Computed values

TaSbO₅ [Pm, no. 6] was studied in PBEsol0, where its calculated E_g^dir equals 4.003 eV. Sr2ScNbO6 [P4/mmm] was studied in HSE03, where its calculated E_g^dir equals 2.050 eV. Sc₂CdS₄ [I4̄, no. 82] was studied in PBE0, where its calculated E_g^dir equals 4.587 eV. Measurements on Sc2CdS4 (spinel, Fd-3m) find an optical gap of 2.3 eV (optical absorption). Within GW (G0W0@PBE), AlGaInP₃ [P3m1, no. 156] (-1% biaxial strain in the (0001) plane) is found to have a calculated E_g^dir of 2.025 eV. An ultrathin sheet of zirconium nitride chloride was studied in revPBE, where its calculated E_g^dir equals 2.083 eV. Within HSE06 hybrid DFT, chalcopyrite lithium indium telluride (+4.5% biaxial strain in the (001) plane) is found to have a calculated E_g^dir of 2.031 eV. In the lab, unstrained LiInTe2 (chalcopyrite, I-42d) shows a band gap of 1.46 eV. Sc5InN6 [P2/m] was studied in HSE06 hybrid DFT, where its calculated E_g^dir equals 1.558 eV. Within vdW-DF-C09, LaKSiS₄ [P2₁/m, no. 11] is found to have a calculated E_g^dir of 2.392 eV. ordered Sr₀.₅Ca₀.₅TiO₃ [Cmcm, no. 63] (-1.5% biaxial strain in the (010) plane) was studied in GGA-PBE, where its calculated E_g^dir equals 2.228 eV. Within HSE06@PBE, AlGa₂Sb₃ [Pm, no. 6] (-1% uniaxial strain along [001]) is found to have a calculated E_g^dir of 0.879 eV. Within GW (G0W0@PBEsol), tungsten trioxide [Pm3̄m, no. 221] (+0.75% biaxial strain in the (001) plane) is found to have a calculated E_g^dir of 2.164 eV. Measurements on unstrained WO3 (P21/c) find a smallest direct gap of 3.5 eV (direct optical gap, photoelectrochemical). ordered Si₀.₅Sn₀.₅ [P6₃mc, no. 186] was studied in revPBE (remark: doubtful: the gap is so narrow that the bands may be crossed or inverted), where its calculated E_g^dir equals 0.127 eV. Within HSE06 hybrid DFT, lanthanum yttrium oxide [P3m1, no. 156] is found to have a calculated E_g^dir of 5.890 eV. beta-germanium nitride was studied in HSE03, where its calculated E_g^dir equals 3.251 eV. Within HSE06@PBE, Ba₃GeO₄ [Pm3̄m, no. 221] (remark: doubtful: differences from other cells or methods may come from unequal k-meshes, smearings or other settings) is found to have a calculated E_g^dir of 2.318 eV. tungsten disulfide [P6₃/mmc, no. 194] (+1% biaxial strain in the (0001) plane) was studied in HSE06 hybrid DFT, where its calculated E_g^dir equals 2.237 eV. When unstrained WS2 (P63/mmc) is measured, the smallest direct gap is 1.97 eV (spectroscopic ellipsometry). sphalerite (zinc sulfide) (at 6 GPa) was studied in r2SCAN meta-GGA, where its calculated E_g^dir equals 3.046 eV. In experiments on ZnS (sphalerite, F-43m) at ambient pressure, the band gap is 3.6 eV. Within rev-vdW-DF2, GeBi₂Sb₂Te₇ [P3̄m1, no. 164] (-2.4% biaxial strain in the (0001) plane) is found to have a calculated E_g^dir of 0.360 eV. B₁₂GeC₂ [Cm, no. 8] was studied in GGA-PBE, where its calculated E_g^dir equals 2.341 eV. Within r2SCAN meta-GGA, AgSbSSe [R3m, no. 160] is found to have a calculated E_g^dir of 1.110 eV. hexagonal GST-147 was studied in HSE06@PBE (remark: doubtful: the step to a band edge, which was taken from another method's bands, may not hold here), where its calculated E_g^dir equals 0.239 eV. Within HSE06@PBE, an ultrathin sheet of arsenic triselenide (+0.8% uniaxial strain along a shortest lattice vector) is found to have a calculated E_g^dir of 2.462 eV. γ-silicon nitride (+1.6% biaxial strain in the (110) plane, other dimensions held) was studied in r²SCAN+D3(BJ), where its calculated E_g^dir equals 3.728 eV. When unstrained Si3N4 (c (cubic), Fd-3m) is measured, the band gap is 4.8 eV. Ti₂ZrPb₃O₉ [Pmm2, no. 25] was studied in HSE06 hybrid DFT, where its calculated E_g^dir equals 3.614 eV.